DFT results

formula & space group & case & theory & remark & result & lab value \\
\hline
InGa$_{3}$Se$_{3}$S & P3m1, trigonal & [11$\bar{2}$0], [0001] shear strain component = +3% & PBE+D3(BJ) & - & mean distance to the nearest neighbour 2.487 Å; shortest distance from Se to its first shell of neighbours 2.485 Å; longest distance from Se to its first shell of neighbours 2.608 Å & - \\
CaMgSeTe & R3m, rhombohedral & - & GGA-PBE & - & calculated band gap 1.85 eV & - \\
Mg2ZnO3 & C2/m & -1% biaxial strain in the (010) plane & PET-OMAD-S (machine-learned potential) & - & volume 9.4 Å³ per atom & - \\
h-boron nitride & P6$_{3}$/mmc, hexagonal & +1% [11$\bar{2}$0] uniaxial strain & rev-vdW-DF2 & - & lattice constant a 2.515 Å; lattice constant c 6.572 Å; density 2.276 g/cm³; mean distance to the nearest neighbour 1.451 Å; shortest distance from B to its first shell of neighbours 1.451 Å; longest distance from B to its first shell of neighbours 1.459 Å & unstrained BN (hexagonal (layered), P63/mmc): a = 2.504, c = 6.661 Å; unstrained BN (hexagonal, P63/mmc): density 2.3 g/cm³ (theoretical full density) \\
zinc-blende ZnSe & - & (001) plane strained biaxially by -1% & GW (G0W0 from PBE) & - & calculated band gap 2.37 eV & unstrained ZnSe (F-43m): band gap 2.6 eV (0 K) \\
Cu3TaTe3Se & R3m & -1.2% biaxial strain in the (10-10) plane & r²SCAN & - & calculated smallest direct gap 1.676 eV & - \\
Hf$_{6}$CN$_{5}$ & C2/m, monoclinic & +0.8% [100] uniaxial strain & GGA-PBE & - & volume 11.9 Å³ per atom & - \\
AgLiS & Pnma & - & PET-OMAD-S (machine-learned potential) & - & shear modulus (Hill average) 11.88 GPa; Young's modulus (Hill average) 30.30 GPa; highest zone-centre vibration of the computed cell 398.6 cm⁻¹; Poisson's ratio (Hill average) 0.275; longitudinal speed of sound in a polycrystal 2.898 km/s; transverse speed of sound in a polycrystal 1.614 km/s & - \\
Rb4ZrSe4 & P-43m & -1% biaxial strain in the (110) plane & GGA-PBEsol & - & energy relative to the unstrained cell 0.673 meV/atom; mean in-plane stress, positive in tension -0.276 GPa & - \\
GaVS4 & Cmmm & - & r²SCAN & doubtful & density of states within about 0.2 eV of the Fermi level 0.329 states/eV per atom & - \\
wurtzite MgO & P63mc & +1% biaxial strain in the (11-20) plane & GGA-PBEsol & - & calculated band gap 3.35 eV & unstrained MgO (phase not stated): band gap 7.8 eV (bulk value, approximate) \\
CsTlTiF$_{6}$ & P3m1, trigonal & -3% [11$\bar{2}$0] uniaxial strain & revTPSS & doubtful & hole mass (harmonic mean over directions) 2.551 m_e & - \\
cuprite (cuprous oxide) & - & - & DFT-LDA & - & hole mass (harmonic mean over directions) 0.307 m_e & hole mass 0.58 m_e (cuprite) \\
HfNbTi2O8 & Cmm2 & - & SevenNet-0 (machine-learned potential) & - & lowest optical phonon at the zone centre (negative if imaginary) 74.54 cm⁻¹ & - \\
Bi$_{2}$Sb$_{2}$Se$_{3}$STe$_{2}$ & Pm, monoclinic & [100], [010] shear strain component = +2.25% & GGA-PBE & - & calculated smallest direct gap 0.516 eV & - \\
L21 TiCo$_{2}$Sn & - & - & GGA-PBEsol & - & density of states within about 0.2 eV of the Fermi level 0.425 states/eV per atom; mean Fermi velocity 2.607 10⁵ m/s; spin polarisation near the Fermi level 28.90 %; shear modulus (Hill average) 83.40 GPa; Young's modulus (Hill average) 217.6 GPa; elastic constant C11 263.8 GPa & - \\
ZrWC$_{2}$ & P$\bar{6}$m2, hexagonal & - & GGA-PBE & - & lattice constant a 3.124 Å; lattice constant c 5.438 Å; density 10.80 g/cm³; mean distance to the nearest neighbour 2.227 Å & - \\
SrCa$_{3}$Zn$_{2}$N$_{4}$ & Amm2, orthorhombic & under biaxial strain of +1.5% in the (001) plane, other dimensions fixed & r²SCAN & doubtful & mean electron effective mass 1.30 electron masses & - \\
Pb$_{7}$Bi$_{4}$Se$_{13}$ & C2/m, monoclinic & -1% [100] uniaxial strain & DFT-LDA & - & mean electron effective mass 0.12 electron masses & - \\
WMn$_{3}$Co$_{4}$P$_{4}$ & Pm, monoclinic & (100) plane strained biaxially by +0.75% & GGA-PBE & - & longest distance from Co to its first shell of neighbours 2.742 Å; strain normal to the (100) plane -0.681 % & - \\
Ag$_{3}$Pt & Pm$\bar{3}$m, cubic & (001) plane strained biaxially by +2.25% & PW91 & doubtful & density of states within about 0.2 eV of the Fermi level 0.268 states/eV per atom & - \\
Al$_{4}$P$_{2}$AsSb & Pmm2, orthorhombic & +1.5% [100] uniaxial strain & GFN1-xTB (tight binding) & - & energy relative to the unstrained cell 1.341 meV/atom; uniaxial stress, positive in tension 1.262 GPa & - \\
AlYO$_{3}$ & P3m1, trigonal & - & BLYP & doubtful: it relaxed to a cell whose proportions differ from the given one's by over 8% & hole mass (harmonic mean over directions) 1.569 m_e & - \\
Mo$_{2}$Se$_{3}$Te & P3m1, trigonal & (0001) plane strained biaxially by -2% & PBE+D3(BJ) & - & energy relative to the unstrained cell 11.45 meV/atom; mean in-plane stress, positive in tension -4.427 GPa & - \\
Cs$_{2}$ClBr & P4/mmm, tetragonal & - & GGA-PBE & - & formation energy -1.89 eV per atom & - \\
Sc$_{2}$InN$_{3}$ & P$\bar{3}$m1, trigonal & +2% [0001] uniaxial strain & GW (G0W0 from PBE) & - & calculated band gap 1.90 eV & - \\
PZT 50/50 & Pmm2, orthorhombic & (001) plane strained biaxially by +1.5% & GGA-PBEsol & - & mean in-plane stress, positive in tension 1.244 GPa & - \\
SnSiGe$_{2}$ & P$\bar{4}$m2, tetragonal & - & r²SCAN & doubtful: differences from other cells or methods may come from unequal k-meshes, smearings or other settings & bulk modulus 68 GPa & - \\
TaW$_{2}$N$_{3}$ & C2/m, monoclinic & pressurized to 7.5 GPa & GGA-PBE & - & volume 10.3 Å³ per atom & - \\
silicon carbide & P3m1, trigonal & under uniaxial strain of +3% in the [0001] direction, other dimensions fixed & HSE06@PBE & - & calculated smallest direct gap 3.911 eV & unstrained SiC (cubic, F-43m): smallest direct gap 6.0 eV (300 K) \\
CuVAsO$_{6}$ & Cc, monoclinic & - & SevenNet-l3i5 (machine-learned potential) & - & bulk modulus 53 GPa & - \\
Fe$_{4}$GeSi$_{3}$ & R3, rhombohedral & (0001) plane strained biaxially by +3% & AM05 & doubtful: it includes the strain energy of another functional's geometry & energy relative to the unstrained cell 51.75 meV/atom & - \\